We ran r2SCAN+rVV10 on the (012) surface of SOF2 (space group #14) and found that its surface energy is 0.14 J/m2.
When Lu4Bi3 (space group #220) is calculated with r2SCAN+rVV10, the magnetic moment is 0.40 μB/atom.
When the (112) surface of MgHgZnP2 (space group #142) is calculated with DFT-r2SCAN, the surface energy is 0.45 J/m2.
When NaBaNb2O6 (space group Fm-3m) is calculated with DFT-r2SCAN, the magnetic moment is 0.00 μB/atom.
We ran DFT-HSE06 on Pt2Ga2O7 (space group #12) and found that its calculated band gap is 2.77 eV.
When In2S3 (I41/amd) is measured, the bulk modulus is 63 GPa (powder, high-pressure X-ray diffraction). When In2S3 (space group #151) is calculated with DFT-r2SCAN, the bulk modulus is 49 GPa.
When Be3GePN5 (space group #4) is calculated with evGW0 from r2SCAN, the least direct gap by evGW0 is 7.30 eV.
In the lab, VO2 (P21/c) shows a band gap of 0.7 eV (300 K). We ran r2SCAN+U on VO2(M1) (space group P21/c) and found that its calculated band gap is 0.51 eV.